| compound | symmetry | case | functional | remark | result | experiment |
|---|---|---|---|---|---|---|
| NiAs-type SnCu | - | - | LDA | - | volume per atom 17.8 Å³/atom | volume = 19.33 Å³/atom (diffraction) |
| Ba2FeSbO6 | Fm-3m, #225 | - | HSE06 | not the ground state | volume per atom 13.2 Å³/atom | - |
| PbSe | P4/nmm | - | r²SCAN+rVV10 | - | volume per atom 28.4 Å³/atom | PbSe (Fm-3m): volume = 28.45 Å³/atom (120 K, diffraction) |
| Ni9In2Sb | P-3m1, #164 | - | PET-OMat-S (machine-learned potential) | - | volume per atom 12.9 Å³/atom | - |
| ZnSiN2 | R-3m, #166 | - | DD-r²SCANH | - | calculated electronic band gap 4.02 eV | - |
| FeCoAl2 | Fm-3m | at 5 GPa | LDA | without LO-TO splitting | ω_max(Γ) 392 1/cm | - |
| YCuS2 | Cm, #8 | - | HSE12 | - | calculated electronic band gap 2.86 eV | - |
| SrCO3 | R3m | - | BEEF-vdW | - | volume per atom 13.7 Å³/atom | SrCO3 (Pnma): volume = 12.76 Å³/atom (diffraction) |
| Ga2TeS | P63mc, #186 | - | LDA | - | calculated electronic band gap 0.54 eV | - |
| CaLa2Li3 | P4/mmm, #123 | - | HSE06 | - | volume per atom 30.9 Å³/atom | - |
| ZnMoN2 | P63/mmc | -0.75% biaxial strain in the (10-10) plane | TM | - | volume per atom 9.7 Å³/atom | - |
| CaPd2PAs | I4mm, #107 | - | r²SCAN-L | - | volume per atom 18.0 Å³/atom | - |
| ZrIn6 | Fm-3m, #225 | - | MS-PBEl | - | D(E) averaged from about 0.2 eV below to about 0.2 eV above E_F 0.506 states/eV per atom | - |
| AuAs | P4/nmm, #129 | - | rev-vdW-DF2 | - | calculated electronic band gap 0.00 eV | - |
| Na4Be4AsP3 | I4mm, #107 | at 9 gigapascals | LDA | - | calculated electronic band gap 1.40 eV | - |
| GaAl2P3 | I-4m2 | +1% biaxial strain in the (001) plane | PBEsol | - | total energy per atom referenced to zero strain 1.567 meV/atom; mean biaxial stress (tension positive) 1.263 GPa | - |